Simulation summary

At the GLLB-SC level, ordered WSSe₀.₅Te₀.₅ [#156] (-1% biaxial strain in the (0001) plane) shows a calculated band gap of 1.21 eV.
According to hybrid DFT (HSE06), Sn2PtTe6 [P-3m1] (-3.6% biaxial strain in the (10-10) plane) has a calculated band gap of 0.00 eV.
According to PET-OMat-S (machine-learned potential), MnNi₄Pt₃ [#123] (-1% biaxial strain in the (001) plane) (remark: not the ground state) has an energy relative to the unstrained cell of 1.845 meV/atom and a mean in-plane stress, positive in tension of -2.343 GPa.
According to SOGGA11, ZnIn2SnN4 [Pm] has a volume of 14.6 Å³/atom.
According to r2SCAN+rVV10, GaBi5 [C2/c] (at 6 GPa) has a density of states within about 0.4 eV of the Fermi level of 0.419 states/eV per atom.
At the PET-OMat-S (machine-learned potential) level, ordered CdTe₀.₇₅S₀.₂₅ [#221] shows a volume of 27.0 Å³/atom.
According to PET-OMat-S (machine-learned potential), Pb₂Pt₂Zn [#164] (remark: without LO-TO splitting) has a highest zone-center phonon frequency of 190 cm-1.
At the DFT (PBEsol) level, CoPd [#51] (+3% biaxial strain in the (001) plane) shows a lattice constant a of 4.349 Å, a lattice constant b of 2.716 Å, a lattice constant c of 4.437 Å, a density of 10.48 g/cm³, a mean distance to the nearest neighbour of 2.552 Å and a shortest distance from Co to its first shell of neighbours of 2.552 Å.
According to DFT (LDA), B₂Ge₂H₁₂N₂ [#14] (at 2 GPa) has a mean electron effective mass of 0.58 m_e.
At the GW (G0W0@HSE06) level, cotunnite (lead(II) chloride) [#62] (+0.75% shear strain between [010] and [100]) shows a calculated band gap of 5.67 eV. When PbCl2 (Pnma) is measured, the band gap is 4.86 eV (probably a direct gap, at an unstated temperature, from optical spectra, on microcrystals embedded in NaCl).
At the DFT (r2SCAN) level, Ba₂MgO₆Rh [#225] (remark: not the ground state) shows a formation energy of -2.24 eV/atom.
According to PET-OMat-S (machine-learned potential), Al₄CoNiW₂ [#99] has a bulk modulus of 179 GPa.
At the hybrid DFT (HSE06) level, Co₃Ti [#225] (remark: doubtful) shows a calculated band gap of 0.00 eV.
At the DFT (r2SCAN) level, γ-Ti3O5 [C2/c] (+1.5% shear strain between [010] and [100]) shows an energy relative to the unstrained cell of 0.641 meV/atom and a shear stress of 1.250 GPa.
At the DFT (r2SCAN) level, ordered GaSb₀.₅As₀.₅ [#8] (Cm order with 54% unlike pairs) shows an energy relative to the P3m1 order of -6.026 meV/atom.
According to MACE-MPA-0 (machine-learned potential), ordered Ti₀.₅Zr₁.₅Si₀.₅Ge₀.₅ [#187] has a volume of 18.2 Å³/atom.
At the DFT (PBEsol) level, Mn₃Sn₂ [#62] (-0.75% biaxial strain in the (001) plane) shows a lattice constant a of 7.203 Å, a lattice constant b of 5.237 Å, a lattice constant c of 8.296 Å, a density of 8.539 g/cm³, a mean distance to the nearest neighbour of 2.552 Å and a shortest distance from Sn to its first shell of neighbours of 2.572 Å. When Mn3Sn2 (Pnma) is measured, a = 7.555, b = 5.499, c = 8.584 Å (X-ray powder diffraction, on the paper's own axes).
According to DFT (PBEsol), MnCu4In [F-43m] (spins parallel) has a volume of 13.4 Å³/atom.
At the DFT (PBEsol) level, Al₃In₄P₆Sb [#160] shows a mean electron effective mass of 0.10 m_e.
According to DFT (PBEsol), AlIn2N3 [Cmc21] (remark: without LO-TO splitting) has a highest zone-center phonon frequency of 683 cm-1.
At the DFT (r2SCAN) level, MgY2Ni4Sn3 [P-4m2] (on the lattice of MgY2Ni4Ge3) shows a density of states within about 0.2 eV of the Fermi level of 0.547 states/eV per atom.
At the DFT (PBEsol) level, MoIr3Ni2 [C2/m] shows a density of 16.61 g/cm³, a mean distance to the nearest neighbour of 2.598 Å, a lattice constant a of 8.685 Å, a lattice constant b of 2.692 Å, a lattice constant c of 7.452 Å and a β of the conventional cell of 114.9 °.
According to hybrid DFT (HSE06), BaNi4O7 [P63/m] (remark: doubtful: it includes the strain energy of another functional's geometry) has a formation energy of -1.29 eV/atom.
At the hybrid DFT (HSE06) level, LuNbSe₄ [#15] (+0.5% biaxial strain in the (001) plane) shows a calculated smallest direct gap of 0.726 eV.